Task: estimate the DFT-PBEsol result for a (114)-oriented surface of calcium nickel silicide Ca3Ni4Si4 (Immm) (spin polarisation off).
Answer: work function Φ 3.85 eV

Task: estimate the DFT-HSE06 result for Aurivillius-phase SrBi2Ta2O9 (Cmc21).
Answer: calculated bandgap 3.78 eV
Experimentally, it has a band gap of 3.94 eV (photoconductivity).

Task: estimate the DFT-r2SCAN result for WZnAl2 intermetallic (I-4m2).
Answer: shear modulus 115 GPa and Young's modulus of elasticity 278 GPa

Task: estimate the Boltzmann equation in PET-OMat, on a structure that the potential relaxed and DFT didn't result for the lithium manganese oxide Li5Mn6O12 (P1) (temperature: 300) (remark: without scattering by spins).
Answer: lattice thermal conductivity κb at 300 K from BTE calculations with an ML potential 3.71 W m⁻¹ K⁻¹ and lattice thermal conductivity κL in the c direction at 300 K from the phonon BTE with a machine learning interatomic potential 3.60 W m⁻¹ K⁻¹

Task: estimate the DFT-r2SCAN result for the actinium silicide AcSi3 (P63/mmc).
Answer: magnetization M 0.00 μ_B/atom

Q: What does DFT-r2SCAN give for the bismuth rhodium selenide BiRhSe (P213)?
A: The lattice contribution to the thermal conductivity at 300 K, maximized over direction (Boltzmann equation, r2SCAN functional) is 10.44 W m⁻¹ K⁻¹.

Q: What does Boltzmann equation in r2SCAN give for the zinc tantalum oxide Zn3Ta2O8 (C2/c)?
A: The proportion of κL due to wave-like phonon tunnelling at 300 K (Boltzmann equation, r2SCAN) is 6.97 %, the ratio of maximum to minimum directional lattice thermal conductivity at 300 K from the Boltzmann transport equation with the r2SCAN functional is 1.29, the lattice thermal conductivity along the least conductive direction at 300 K (r2SCAN) is 4.99 W m⁻¹ K⁻¹, the mean relative phonon linewidth at 300 K (BTE, r2SCAN) is 2.10 % and the r2SCAN BTE lattice thermal conductivity at 300 K, averaged over x, y and z is 5.61 W m⁻¹ K⁻¹.

Task: estimate the DFT-r2SCAN result for NbMoAl6 intermetallic (P4/mmm).
Answer: TDDFT absorption depth at 30.4 nm 22.4 nm, TDDFT absorption depth at 58.4 nm 58.1 nm, R(30.4 nm) from TDDFT 0.39 % and R(58.4 nm) from TDDFT 6.9 %

Q: What does r2SCAN0 give for the yttrium gold antimonide Y3Au3Sb4 (I-43d)?
A: The calculated smallest valence-to-conduction band separation at the same k-point is 1.78 eV, the calculated fundamental gap including spin–orbit effects is 1.58 eV, the density is 9.30 g/cm^3 and the decomposition energy (negative if stable) is -60 meV/atom.
When it is measured, the density is 9.35 g/cm³ (directly measured density).

Q: What does DFT-PBEsol give for AgGaSiO4 (R3c)?
A: The formation energy from the elements is -1.85 eV atom⁻¹.

Q: What does phonons alone in r2SCAN, at 300 K give for Ca3AgSn3 (Imm2)?
A: The electron mean free path λ at 300 K (r2SCAN) is 4.8 nm.

Q: What does DFT-r2SCAN give for a (0001)-oriented surface of Cs2AgZn2 intermetallic (R-3m)?
A: The surface energy σ is 0.11 J m⁻².

Q: What does DFT-r2SCAN give for Hf5Ge2Sb2 (Cmce)?
A: The K0 is 122 GPa.

Task: estimate the HSE06+D3 result for ZrOTe (P4/nmm) (temperature: 300).
Answer: maximum directional lattice thermal conductivity κ_lat at T = 300 K (BTE with HSE06 force constants) 15.57 W m⁻¹ K⁻¹, average lattice thermal conductivity without isotope scattering at 300 K from the Boltzmann transport equation using HSE06 11.72 W m⁻¹ K⁻¹, relative contribution of four-phonon processes to the scattering of heat-carrying modes at 300 K, from the Boltzmann transport equation with HSE06 3.0 %, thermal-conductivity-weighted median phonon mean free path at 300 K from HSE06 BTE calculations 42.3 nm, lattice contribution to the a-axis thermal conductivity at 300 K (HSE06 + BTE) 15.57 W m⁻¹ K⁻¹ and b-axis lattice thermal conductivity at 300 K (HSE06, phonon BTE) 15.57 W m⁻¹ K⁻¹

Task: estimate the DFT-r2SCAN result for a (010)-oriented surface of lanthanum molybdenum oxide LaMoO4 (P21/c).
Answer: surface energy σ 0.55 J m⁻²

Q: What does Ziman's formula (on r2SCAN's electron-phonon coupling, with PBEsol's spin-orbit correction) give for the lutetium hafnium arsenide Lu3HfAs4 (Cmmm)?
A: The temperature coefficient of the phonon-limited resistivity at 300 K (r2SCAN, with any spin-orbit correction) is 0.357 % per K.

Task: estimate the r2SCAN, from the optical spectrum result for Hf3InN (Cmcm).
Answer: ħω_p (Drude) 3.81 eV

Task: estimate the DFT-HSE06 result for Al2(C8H22N2)(PO4)2F2 (P-1).
Answer: calculated bandgap 7.30 eV

Task: estimate the DFT-r2SCAN result for paramelaconite (Cu4O3).
Answer: maximum atomic magnetic moment μ_max 0.57 μ_B, Js 0.00 T and energy gain of the FM state over the most stable alternative spin configuration -30 meV per magnetic atom
Experimentally, it has an ordered moment of 0.46 μB (single crystal, for Cu, single-crystal neutron diffraction).

Task: estimate the DFT-r2SCAN result for Tb4RhIn (F-43m).
Answer: V/N 26.5 A^3/atom

Q: What does r2SCAN, from the optical spectrum give for the hafnium niobium carbide HfNb3C4 (Cmmm)?
A: The ħω_p (Drude) is 5.93 eV.

Task: estimate the DFT-HSE06 result for SnO(SO4) (C2/c).
Answer: formation energy from the elements -1.42 eV atom⁻¹

Q: What does DFT-r2SCAN give for Cu2InAlTe4 (I-4)?
A: The formation energy from the elements is -0.39 eV atom⁻¹.

Q: What does DFT-r2SCAN give for D023-ZrGa3 (I4/mmm)?
A: The hyperbolic bandwidth is 0.00 eV, the C* value in CIELAB colour space is 2, the L* is 82, the CIELAB a* is -2, the b* is 0.0 and the minimum ħω_p over polarizations is 3.65 eV.